Calculated properties

| compound | symmetry | system | method | remark | electron-phonon resistivity at 300 K [μΩ-cm] | experiment |
|---|---|---|---|---|---|---|
| cubic NbO | Pm-3m, no. 221 | uniaxial strain ∥ [111]: -0.5% | DFT (PBEsol) | - | 14.6 | unstrained NbO (Pm-3m): resistivity = 21 μΩ cm (295 K) |
| monoclinic Al3ZnSr2 | Cm, no. 8 | - | DFT (PBEsol) | - | 35.7 | - |
| hexagonal VSi2 | - | - | r2SCAN meta-GGA | - | 50.4 | resistivity = 66 μΩ cm (hexagonal) |
| tetragonal AlPdNb | I4mm, no. 107 | - | r2SCAN meta-GGA | - | 12.5 | - |
| orthorhombic Ga2Cu3Y | Cmmm, no. 65 | - | DFT (PBEsol) | - | 12.6 | - |
| Cu3Ni | I4/mmm | - | r2SCAN meta-GGA | - | 2.3 | Cu0.75Ni0.25 (alloy, Fm-3m): resistivity = 30.6 μΩ cm (polycrystal, 293 K, annealed, nominal composition) |
| tetragonal ZnAu2InBa | I-4m2, no. 119 | - | DFT (PBEsol) | - | 26.6 | - |
| rhombohedral Rh3Ca2Sb | R-3m, no. 166 | - | DFT (PBEsol) | - | 35.6 | - |
| cubic Mo3Ti | Fm-3m, no. 225 | - | DFT (PBEsol) | - | 7.2 | - |
| Nb2RhSi2 | P4/mbm | - | r2SCAN meta-GGA | - | 79.4 | - |
| TiN | - | biaxially strained by -1.2% in the (111) plane | r2SCAN meta-GGA | - | 15.2 | unstrained TiN (rock-salt, Fm-3m): resistivity = 25 μΩ cm |
| rhombohedral Zr3ON | R-3, no. 148 | - | DFT (PBEsol) | - | 67.6 | - |
| cubic ZrY3 | Pm-3m, no. 221 | - | DFT (PBEsol) | - | 45.0 | - |
| hexagonal NbHfCN | P-6m2, no. 187 | - | r2SCAN meta-GGA | - | 35.5 | - |
| MgZr2C | R-3m | on the lattice of MgTi2C | DFT (PBEsol) | - | 15.0 | - |
| HfZrCu2 | P4mm | - | DFT (PBEsol) | - | 16.6 | - |
| tetragonal Zr2ScMg | P4mm, no. 99 | - | DFT (PBEsol) | - | 86.2 | - |
| cubic InAgAuY | F-43m, no. 216 | - | DFT (PBEsol) | - | 21.5 | - |
| tetragonal CoB | I4_1/amd, no. 141 | - | r2SCAN meta-GGA | - | 47.3 | CoB (Pnma): resistivity = 76 μΩ cm (298 K) |
| trigonal Cu2MoTi3 | P-3m1, no. 164 | - | DFT (PBEsol) | - | 40.2 | - |
| orthorhombic Ta2ZrC2 | Immm, no. 71 | - | r2SCAN meta-GGA | - | 17.4 | - |
| cubic MoNb3 | Fm-3m, no. 225 | - | r2SCAN meta-GGA | - | 11.5 | - |
| cubic AgLu2Mg | Fm-3m, no. 225 | - | DFT (PBEsol) | doubtful: two programs disagree under PBEsol | 34.0 | - |
| trigonal Mo4HfTa | P-3m1, no. 164 | - | r2SCAN meta-GGA | - | 10.3 | - |